compound  symmetry  case  method  remark  result  lab value
monoclinic C4H9PO4Te  #7  -  r²SCAN+D3(BJ)  -  volume 11.8 Å^3/atom  -
orthorhombic Al2 B3 N7 Sc2  #44  -  vdW-DF-C09  -  harmonic average of the effective mass of holes over crystal directions 1.477 m0  -
VMo3B4  P-1  -  optB88-vdW  -  average DOS within approximately ±0.4 eV of the Fermi level 0.525 states/eV per atom  -
trigonal Al2 O6 Te1  #162  -  DFT (PBEsol)  -  volume 9.3 Å^3/atom  -
tetragonal O6 Pt1 Si1 Sr2  #87  -  DFT (r2SCAN)  -  me* 0.82 m0  -
orthorhombic Ag7 Ga1  #47  -  PET-OMAD-S (machine-learned potential)  -  E_f -0.01 eV per atom  -
trigonal Pb3 Se1 Te2  #164  -  hybrid DFT (HSE06)  -  calculated Eg^dir 1.087 eV  -
Sb4Se3  R-3m  -  HSE06+D3(BJ)  -  volume 26.3 Å^3/atom  -
trigonal Cl1 O6 Rh1 Sr1  #149  -  hybrid DFT (HSE06)  -  unit-cell parameter c 5.309 Å  -
MnTe2  Cmce  +1.6% biaxial strain in the (001) plane, other dimensions held  rev-vdW-DF2  -  average distance from each atom to its closest neighbor 2.670 Å; smallest first-neighbour distance of manganese 2.670 Å; maximum first-shell Mn–neighbour separation r_max 2.683 Å  -
TiNb2MoS8  Imm2  at 1.5 GPa  TM  -  average DOS within approximately ±0.4 eV of the Fermi level 0.634 states/eV per atom  -
hexagonal Li2 Pd3 Sr1  #191  -  LDA+SOC  -  calculated E_gap 0.00 eV  -
monoclinic F6 Fe1 Ga1 In1  #5  -  hybrid DFT (HSE06)  -  magnetic moment per atom 0.44 μ_B/atom  -
cubic Cu1 Ni4 Sc1  #216  -  M06-SX  -  average DOS within approximately ±0.2 eV of the Fermi level 0.287 states/eV per atom  -
Ag6CdGa  P4/mmm  -  DFT (PBEsol)  -  incompressibility 110 GPa  -
Co2Se3  P21/m  -  MACE-MPA-0 (machine-learned potential)  without LO-TO splitting  highest optical phonon frequency at Γ 223 1/cm  -
Ta7Cu6  R-3m  +1.5% biaxial strain in the (0001) plane  PET-MAD-S 1.6 (machine-learned potential)  -  strain energy per atom 7.411 meV atom⁻¹; average in-plane normal stress (+ tensile, − compressive) 5.099 GPa  -
Al8C2S7O  Cm  -0.75% biaxial strain in the (010) plane  MS-PBEl  -  volume 18.8 Å^3/atom  -
cubic K1 O3 Ta1  #221  +1.5% shear, axes [110] and [001]  hybrid DFT (HSE06)  -  average distance from each atom to its closest neighbor 2.156 Å; smallest first-neighbour distance of tantalum 1.994 Å; maximum first-shell Ta–neighbour separation r_max 1.994 Å  -
orthorhombic Al1 Ga2 N2 P1  #44  -0.5% (010) biaxial strain  LDA (VWN)  doubtful: the gap is so narrow that the bands may be crossed or inverted  calculated Eg^dir 0.241 eV  -
LiMoPO  Pmma  -  PET-OMat-S (machine-learned potential)  -  Γ-point frequency of the computational cell's topmost phonon branch 581.4 1/cm  -
Ga4Al3As7  R3  at 6 GPa  hybrid DFT (HSE06)  -  calculated Eg^dir 2.580 eV; harmonic average of the effective mass of holes over crystal directions 0.210 m0  -
4H-ZnS  -  [1-100] axis strained uniaxially by -3%  DFT (PBEsol)  -  volume 18.9 Å^3/atom  unstrained ZnS (4-layer polytype, P63mc): volume = 19.81 Å³/atom (diffraction)
tetragonal Hg4 Mg1 Se2 Te3  #119  -  DFT (r2SCAN)  -  lowest zone-center optical phonon frequency (negative if imaginary) 14.73 1/cm  -
monoclinic Ag2 Au3 Ca1 Mg1  #5  -  DFT (r2SCAN)  -  Hill shear modulus 25.24 GPa; Hill-averaged Young's modulus 69.16 GPa; Poisson's ratio (Hill) 0.370; longitudinal acoustic velocity (polycrystalline average) 3.400 km s⁻¹; transverse acoustic velocity vT in polycrystalline form 1.544 km s⁻¹; θD from the mean sound velocity 192.5 K  -
hexagonal Ga4 Ta1 Zr1  #191  -  r²SCAN-L  doubtful: it includes the strain energy of another functional's geometry  E_f -0.15 eV per atom  -
rhombohedral Al2 Au2 Li2 Sr1  #166  -  rev-vdW-DF2  -  average DOS within approximately ±0.2 eV of the Fermi level 0.457 states/eV per atom  -
tetragonal Al1 Au1 O4 Si1  #82  -  DFT (PBEsol)  -  ρ_calc 5.545 g/cm³; average distance from each atom to its closest neighbor 1.763 Å; unit-cell parameter a 4.940 Å; unit-cell parameter c 7.756 Å; mean distance d_avg of the 4 nearest atoms from the Au site 2.383 Å  -
Mn2AlB2 MAB phase  Cmmm  -1.2% biaxial strain in the (001) plane  hybrid DFT (HSE06)  doubtful: the run may have ended in a false, metastable or unconverged electronic or spin state  magnetic moment per atom 0.20 μ_B/atom  -
monoclinic C4 Ge3 Pb1  #6  -  DFT (r2SCAN)  -  mean first-shell distance at the Pb site 2.886 Å  -
rhombohedral Ca1 H1 Mg1 P1  #166  -  DFT (r2SCAN)  -  harmonic average of the effective mass of holes over crystal directions 0.427 m0  -
tetragonal In1 Li2 Na1 Rb4 Te4  #121  -  DFT (PBEsol)  -  incompressibility 18 GPa  -